First-principles data

rock-salt MgS
functional: DFT (PBEsol)
ε(0): 15
expt.: static permittivity 11 (rock salt)

rock-salt LiBr
functional: DFT (PBEsol)
ε(0): 12
expt.: static permittivity 13.23 (290 K)

ordered Sc0.25Al0.75N (P3m1), pressurized to 16 GPa
functional: DFT (PBEsol)
ε(0): 10
expt.: Sc0.25Al0.75N (wurtzite, P63mc): static permittivity 12.5 (film, along c, impedance spectroscopy)

CdZn2Mg3Se6 (P31m)
functional: DFT (PBEsol)
ε(0): 9

CdLiPO4 (I-4)
functional: DFT (PBE)
ε(0): 6

β-Zr2N2S
functional: DFT (r2SCAN)
ε(0): 22

MgKSb (P4/nmm), (001) plane strained biaxially by -1.5%
functional: DFT (LDA)
ε(0): 12

TiHfSrBaO6 (F-43m)
functional: DFT (PBEsol)
remark: doubtful
ε(0): 97

ZnCdMg2S4 (I-42m), ε_biax = +2.4% in the (001) plane, all other strains zero
functional: DFT (PBE)
ε(0): 9

ZnNaP (P4/nmm), +1.5% axial strain in the [001] direction
functional: DFT (PBEsol)
remark: doubtful
ε(0): 18

ZrO2 (P42/nmc), +1.5% biaxial strain in the (110) plane
functional: DFT (PBE)
ε(0): 186
expt.: unstrained ZrO2 (tetragonal, P42/nmc): static permittivity 26 (ceramic, 298 K, at 100 kHz)

perovskite CaCsF3, shear strain of +3.38% between the [110] and [001] directions
functional: DFT (PBEsol)
ε(0): 10